TPSS run on BePb3Te3S in R3m, on the lattice of BeHg3Te3S finished: average DOS within approximately ±0.2 eV of the Fermi level = 0.317 states/eV per atom
PBEsol0 run on Li2MgGe in F-43m finished: calculated E_g = 1.1 eV
DFT-PBEsol run on Cu2Sn2Te3 in P2_1/c, at 4 GPa finished: average DOS within approximately ±0.4 eV of the Fermi level = 0.323 states/eV per atom
vdW-DF-C09 run on BaSrRh2O6 in P3m1 finished: calculated E_g = 0.0 eV
DFT-HSE06 run on MgGa2SnO6 in R3 finished: calculated E_g = 4.3 eV
DFT-PBEsol run on BaZrN2 in P4/nmm, -1.5% uniaxial strain along [001] finished: volume per atom = 18 Å³ per atom
DFT-r2SCAN run on ordered KBr0.8I0.2 in C2/m finished: electron band mass = 0.38 m₀
DFT-HSE06 run on AlB2-type TiB2 in P6/mmm, +3.6% uniaxial strain along [11-20] finished: calculated E_g = 0.0 eV; vs expt.: unstrained TiB2 (P6/mmm): band gap = 0 eV (a metal, no gap)
DFT-PBEsol run on TiPtO4 in P2/m finished: average DOS within approximately ±0.2 eV of the Fermi level = 0.110 states/eV per atom, Hill-averaged shear modulus G_H = 66.45 GPa, isotropic Young's modulus in the Voigt–Reuss–Hill (VRH) scheme = 183.0 GPa, VRH Poisson's ratio = 0.377, longitudinal sound velocity v_l (polycrystalline) = 6.488 km s⁻¹, S-wave velocity of the polycrystalline material = 2.882 km s⁻¹
optB88-vdW run on HgGaSe2 in I4/mcm, at 6 GPa finished: average DOS within approximately ±0.2 eV of the Fermi level = 0.379 states/eV per atom
DFT-r2SCAN run on ordered Sn0.6Si0.4 in R-3m, -2% biaxial strain in the (0001) plane finished: calculated E_g = 0.0 eV
optB88-vdW run on HfTiCu in Cmmm finished: volume per atom = 17 Å³ per atom
DFT-HSE06 run on NiVO4 in Imma, +2.4% biaxial strain in the (001) plane finished: maximum local spin moment = 0.969 μ_B
DFT-HSE06 run on CuCoP2O7 in C2, at 4 GPa finished: maximum local spin moment = 2.734 μ_B
WC run on Sc2GeO5 in C2/c, -1% uniaxial strain along [010] finished: hole effective mass (harmonic mean over directions) = 2.829 m₀
rVV10 run on Ti2PtSe6 in C2/m, at 1.5 GPa finished: volume per atom = 22 Å³ per atom
DFT-r2SCAN run on Sn4GaS8 in F-43m finished: volume per atom = 24 Å³ per atom
DFT-HSE06 run on SrGeSb2O8 in C2/m finished: calculated E_g = 3.4 eV
DFT-PBEsol run on EuMg5 in Cmmm (remark: not the ground state) finished: volume per atom = 25 Å³ per atom; vs expt.: EuMg5 (P63/mmc): volume = 28.07 Å³/atom (diffraction)
SCAN run on CsHgAlP2 in C2/m (remark: doubtful: it includes the strain energy of another functional's geometry) finished: E_form = -0.4 eV/atom
DFT-r2SCAN run on Zr6CN5 in C2/m, -2% uniaxial strain along [010] finished: lattice parameter a = 5.667 angstrom, unit-cell parameter b = 9.584 angstrom, lattice constant c = 5.673 angstrom, mass density = 7.186 g/cm³, ⟨d_NN⟩ = 2.278 angstrom, shortest Zr nearest-neighbour distance = 2.270 angstrom
MACE-MPA-0 (machine-learned potential) run on MgNi6Ga in P4/mmm finished: bulk modulus = 142 GPa
DFT-HSE06 run on ordered Ti2Mo0.5W0.5SeTe5 in Cm finished: calculated E_g = 0.0 eV
DFT-r2SCAN run on Cu4In3Sn3 in P3m1, on the lattice of Au4In3Sn3 finished: calculated E_g = 0.0 eV
EAM (force field) run on FePt6Pd in Pmm2 finished: Hill-averaged shear modulus G_H = 61.35 GPa, isotropic Young's modulus in the Voigt–Reuss–Hill (VRH) scheme = 169.8 GPa, VRH Poisson's ratio = 0.384, longitudinal sound velocity v_l (polycrystalline) = 4.141 km s⁻¹, S-wave velocity of the polycrystalline material = 1.799 km s⁻¹, Θ_D (elastic) = 247.6 K
DFT-PBEsol run on AgScF4 in P4/mmm (remark: doubtful) finished: hole effective mass (harmonic mean over directions) = 4.157 m₀
DFT (LDA) run on MgVIr4Ga2 in P4/mmm finished: volume per atom = 14 Å³ per atom
PET-OMat-S (machine-learned potential) run on Cu2InBSe4 in Ama2 finished: Hill-averaged shear modulus G_H = 25.14 GPa, isotropic Young's modulus in the Voigt–Reuss–Hill (VRH) scheme = 66.60 GPa, maximum zone-centre phonon frequency ω_max of the modelled cell = 578.8 cm-1, energy relative to the I-4 ordering = 32.00 meV/atom, VRH Poisson's ratio = 0.324, longitudinal sound velocity v_l (polycrystalline) = 4.164 km s⁻¹
DFT-PBEsol run on BaNiF6 in R-3m (remark: doubtful) finished: electron band mass = 2.02 m₀
DFT (LDA) run on KBaBi in F-43m finished: volume per atom = 45 Å³ per atom
LDA+U run on Mn6FeGaO2 in Fm-3m finished: average DOS within approximately ±0.2 eV of the Fermi level = 0.575 states/eV per atom, spin polarization near the Fermi level = 2.11 %, maximum local spin moment = 3.966 μ_B
DFT-HSE06 run on Cd3Mg3S2Se4 in P3m1, -3% uniaxial strain along [11-20], other dimensions held finished: ⟨d_NN⟩ = 2.523 angstrom, shortest Mg nearest-neighbour distance = 2.425 angstrom, maximum distance from Mg to its first-shell neighbors = 2.558 angstrom